hexagonal Pd2Au3AgIn3 in P-62m, under 2.5 GPa; GGA-PBEsol; V/N 17 Å³/atom
rhombohedral Mg2In3MnS8 in R-3m; r²SCAN; electronic DOS in a window of about ±0.4 eV centered on the Fermi energy 0.145 states/eV per atom; spin polarization around the Fermi energy 99.65 %; largest on-site spin moment 3.977 μB
monoclinic CaGa4O7 in C2/c, +1.5% [100]/[010] shear strain; HSE (remark: doubtful: the cell may not be fully relaxed); theoretical minimum vertical band gap 4.441 eV
orthorhombic InAl3NAs3 in Pmm2; BEEF-vdW; speed of sound (shear waves, polycrystal) 3.016 km s⁻¹; θD from elastic constants 363.9 K
tetragonal TaCr2Ga in P4/mmm; GGA-PBEsol; V/N 14 Å³/atom
Ir2As3N in P21, on the lattice of Ir2P3N; HSE03; theoretical minimum vertical band gap 1.066 eV
tetragonal Mg4ZrAg5 in P4/mmm, -1% equibiaxial strain in (110); r²SCAN; electronic DOS in a window of about ±0.2 eV centered on the Fermi energy 0.455 states/eV per atom; strain energy 1.843 meV/atom; average in-plane normal stress (+ tensile, − compressive) -1.496 GPa
orthorhombic silver gallium ditelluride in Amm2, -1.6% uniaxial deformation along [010]; GGA-PBEsol; theoretical band gap Eg 0.0 eV; vs experiment: unstrained AgGaTe2 (chalcopyrite, I-42d): band gap = 1.32 eV (direct)
wurtzite-stannite copper cadmium germanium sulfide; r²SCAN; electron band mass 0.15 mₑ
monoclinic PtCd2Ag2 in Cm; LDA; electronic DOS in a window of about ±0.2 eV centered on the Fermi energy 0.322 states/eV per atom
tetragonal CoPtPd2 in I-4m2; r²SCAN; electronic DOS in a window of about ±0.2 eV centered on the Fermi energy 1.052 states/eV per atom; mean Fermi speed 2.810 10⁵ m/s; spin polarization around the Fermi energy -55.74 %; G_VRH 70.68 GPa; aggregate Young's modulus Y (VRH) 189.2 GPa; elastic stiffness c11 258.1 GPa
Mn5Fe in Cmmm; MEAM (force field); B0 141 GPa
YScAu2Cd2 in P4/mmm, +3% biaxial strain in the (110) plane; r²SCAN; electronic DOS in a window of about ±0.2 eV centered on the Fermi energy 0.473 states/eV per atom; strain energy 17.98 meV/atom; average in-plane normal stress (+ tensile, − compressive) 4.428 GPa
trigonal ZrCo2Sb2 in P-3m1, under 6 GPa; vdW-DF3-opt2; theoretical band gap Eg 0.0 eV
tetragonal Lu2BiO2 in I4/mmm; MS-PBEl; electronic DOS in a window of about ±0.2 eV centered on the Fermi energy 0.109 states/eV per atom
InGa3NAs3 in P3m1; r²SCAN; electronic DOS in a window of about ±0.2 eV centered on the Fermi energy 0.098 states/eV per atom
tetragonal Ba3Lu2Se6 in I4/mmm; HSE; theoretical band gap Eg 2.0 eV
tetragonal RhSi4O10 in P4/ncc; LDA+U; magnetic moment per atom 0.2 Bohr magnetons per atom
Al6MoO12 in R-3; HSE; mass per unit volume 4.386 g/cm^3; avg. NN distance rNN 1.856 Å; lattice constant a 8.574 Å; c lattice constant 8.026 Å; Al-site bond length averaged over the 6 nearest neighbours 1.932 Å
rhombohedral V4C3 in R-3m; OFR2; electronic DOS in a window of about ±0.2 eV centered on the Fermi energy 0.476 states/eV per atom
monoclinic La4Bi3Te in P2/c, -0.5% equibiaxial strain in (100); HISS; theoretical band gap Eg 0.0 eV
monoclinic C22H14N2 in P21/c, under 4.5 GPa; r²SCAN+D3(BJ)-ATM; theoretical band gap Eg 2.0 eV
C10H8Br2Fe in P21, at 3 GPa; SCAN+rVV10; V/N 10 Å³/atom; vs experiment: C10H8Br2Fe (P21) at ambient pressure: volume = 11.53 Å³/atom (100 K, diffraction)
rhombohedral KNdO2 in R-3m; r²SCAN; magnetic moment per atom 0.8 Bohr magnetons per atom